crystal & space group & system & measured & method & remark & result \\
\hline
HfSrS6 & - & freestanding sheet & - & PET-OMAD-S (machine-learned potential) & - & formation energy from the elements -0.94 eV atom⁻¹ \\
rhombohedral MnNb & R-3m & - & - & TPSS & - & D(E) averaged from about 0.2 eV below to about 0.2 eV above EF 0.972 states/eV per atom; avg. Fermi velocity vF 4.549 10⁵ m/s \\
HAlO2 & Pa-3 & started as Pa-3 & - & PBEsol & - & calculated bandgap 5.43 eV \\
orthorhombic Ni2Pt6Sm2P & Amm2 & - & - & PBE & - & formation energy from the elements -0.85 eV atom⁻¹ \\
monoclinic MoWSi4 & C2/m & uniaxial [100] strain of +1% & - & PET-OMat-S (machine-learned potential) & - & strain energy per atom 1.719 meV atom⁻¹; applied uniaxial stress (σ > 0 for tension) 4.010 GPa \\
W6PtAl & Pm-3 & - & - & MACE-MPA-0 (machine-learned potential) & - & bulk elastic modulus 326 GPa \\
BaGe & Cmcm & -1% uniaxial strain along [100] & - & PET-MAD-S 1.6 (machine-learned potential) & - & strain energy per atom 0.764 meV atom⁻¹; applied uniaxial stress (σ > 0 for tension) -0.702 GPa \\
HfZrTaNb2N5 & Imm2 & - & - & PBE & - & average volume per atom 11.2 Å³ per atom \\
VTaO4 & I-4m2 & no spin & - & PBEsol & - & D(E) averaged from about 0.4 eV below to about 0.4 eV above EF 0.495 states/eV per atom; energy relative to the ferromagnetically initialized configuration 340.7 meV per V atom \\
2H-silicon carbide & - & uniaxial [1-100] strain of +1.2% & unstrained SiC (P63mc): volume 10.34 Å³/atom (diffraction) & PBEsol+D3 & - & average volume per atom 10.5 Å³ per atom \\
CuPt-ordered Ga2SbAs & - & - & - & PW91 & - & D(E) averaged from about 0.2 eV below to about 0.2 eV above EF 0.034 states/eV per atom \\
NaAuO & P4/mmm & - & - & PBE & doubtful & unit-cell parameter c 4.118 Å; mean distance between the gold site and the 2 closest atoms 2.059 Å \\
ferroelectric lithium tantalate & - & uniaxial [0001] strain of +1.6% & unstrained LiTaO3 (R3c): volume 10.56 Å³/atom (diffraction) & r²SCAN+SOC & - & average volume per atom 10.6 Å³ per atom \\
half-Heusler TiCoSb & F-43m & at 4 GPa & TiCoSb (C1b half-Heusler, F-43m) at ambient pressure: a = 5.883 Å (X-ray powder diffraction) & r2SCAN & - & a-axis lattice constant 5.805 Å; calculated density 7.761 g/cm³; mean nearest-neighbour (NN) spacing 2.514 Å; min. Sb–1NN distance 2.514 Å; longest Sb–neighbour distance in the first coordination sphere 2.514 Å; volume change -2.422 % \\
monoclinic Bi4Mg4YbEu & C2/m & - & - & PBEsol & - & calculated density 7.095 g/cm³; mean nearest-neighbour (NN) spacing 2.976 Å; a-axis lattice constant 17.22 Å; cell length b 4.742 Å; unit-cell parameter c 8.198 Å; angle β between the conventional lattice vectors a and c 118.4 deg \\
AgAu3O2 & R-3m & +0.75% biaxial strain in the (0001) plane & - & PBEsol & - & minimum optical phonon frequency ω_min at the Γ point (imaginary modes negative) 58.08 1/cm \\
monoclinic In4S5Se & C2 & uniaxial [100] strain of +0.5% & - & HSE06@PBE & doubtful: the step to a band edge, which was taken from another method's bands, may not hold here & calculated minimum direct band gap 1.386 eV \\
tetragonal ZrW2HfN2 & P4mm & - & - & SevenNet-0 (machine-learned potential) & doubtful: it relaxed to a cell whose proportions differ from the given one's by over 8% & elastic tensor component C44 48.56 GPa; ν_VRH 0.314; polycrystalline longitudinal sound velocity 3.825 km/s; aggregate shear-wave velocity VS 1.993 km/s; θD from elastic constants 275.9 K \\
NaY2ScS4 & C2/m & +3% uniaxial strain along [010], other dimensions held & - & PBE & doubtful: the average over energy may be far from the value at the Fermi level itself, and can even change the other way & D(E) averaged from about 0.2 eV below to about 0.2 eV above EF 0.370 states/eV per atom \\
tetragonal tin diselenide & P4_2/nmc & lattice parameters set to ZrSe2 values & unstrained SnSe2 (1T layered hexagonal (trigonal), P-3m1): band gap 1.0 eV (optical absorption) & PBE & - & calculated bandgap 0.00 eV \\
LaYAl2O6 & P4/mmm & at 5 GPa & - & PBE & doubtful & hole effective mass (harmonic mean over directions) 0.857 m_0 \\
orthorhombic GaIn2N2As & Imm2 & - & - & PBEsol & - & Voigt–Reuss–Hill shear modulus 46.62 GPa; VRH-averaged elastic modulus E 122.2 GPa; ν_VRH 0.310; HV (empirical estimate) 7.040 GPa; polycrystalline longitudinal sound velocity 5.149 km/s; aggregate shear-wave velocity VS 2.700 km/s \\
ZnSe2O5 & C2/c & - & - & PBEsol & - & mean distance between the zinc site and the 6 closest atoms 2.103 Å \\
cubic Sc3HfN4 & Pm-3m & - & - & r2SCAN & - & average volume per atom 11.4 Å³ per atom \\